Calculated properties

- GeCrTe3, Al substituting for Cr in a sheet, 25% Al: HSEsol computed largest E_g near the Fermi energy 1.177 eV, computed energy gap between occupied and unoccupied states 1.177 eV, net spin magnetization integrated over the cell 9 μB, largest local magnetic moment (spin contribution) 3.380 μB
- Ti2SiGe [P-6m2, hexagonal], neutral Ti vacancy (VTi), periodic cell with 36 atoms: DFT (PBEsol) average outward movement of the atoms coordinating the defect site -0.196 angstrom, maximum host-atom displacement 0.251 angstrom
- orthorhombic dicobalt silicide(001), 7.0 Å thick layer: DFT (PBEsol) surface energy γ 2.63 J/m²
- BiSeI [Pnma]: HSE06 hybrid DFT computed energy band gap 2.24 eV; vs experimental value: optical gap 1.28 eV (optical absorption)
- rutile tin dioxide: DFT (PBEsol) volume 12.1 Å3/atom; vs experimental value: volume 11.92 Å³/atom (diffraction)
- ZnMgO2 [P3m1, trigonal]: DFT (PBE) lattice parameter a 3.298 angstrom, cell length c 15.64 angstrom
- InAgAu3(11-20) [P3m1, trigonal], 4.6 Å thick layer: DFT (PBEsol) work function Φ 4.81 eV
- zinc-blende gallium nitride: WC volume 11.8 Å3/atom; vs experimental value: GaN (P63mc): volume 11.52 Å³/atom (diffraction)
- Sb2SeTe2 [R3m, rhombohedral], two-dimensional crystal, thickness 1 layer: PET-MAD-S 1.6+D3(BJ) (machine-learned potential) energy of cleavage 0.38 J/m²
- trigonal Te [P3121], (0001) surface, 9.9 Å film: DFT (PBE) surface energy γ 0.34 J/m²
- GaAl2In2As4Sb [Cm, monoclinic]: DFT (PBE) ω_max(Γ) of the simulation cell 337.1 cm^-1, ΔH_mix relative to In2Ga3As4Sb (Cm) and In2Al3As4Sb (Cm) 6.825 meV/atom
- AlCd2AgTe4 [Pmm2, orthorhombic]: r2SCAN+rVV10 (remark: doubtful: the average over energy may be far from the value at the Fermi level itself, and can even change the other way) electronic DOS in a window of about ±0.4 eV centered on the Fermi energy 0.022 states/eV per atom
- H4MgCdO4 [C2/m, monoclinic]: SevenNet-0+D3(BJ) (machine-learned potential) volume 9.0 Å3/atom
- AlScYN3 [C2/m, monoclinic], neutral Sc vacancy (VSc) (site 1 of 2), periodic cell with 36 atoms: DFT (PBE) (remark: doubtful: the moment doesn't fit the electron count, so bands are partly filled on this k-mesh) computed largest E_g near the Fermi energy 0.567 eV, computed energy gap between occupied and unoccupied states 0.000 eV
- AlTaN2O [Cc], (010) surface, 6.1 Å film: r2SCAN meta-GGA computed energy band gap 1.71 eV
- Al4GaP5 [Cm, monoclinic], In dopant on an Al site (InAl) (site 1 of 4), 1/12 substitution: DFT (PBE) ΔE_sub 0.90 eV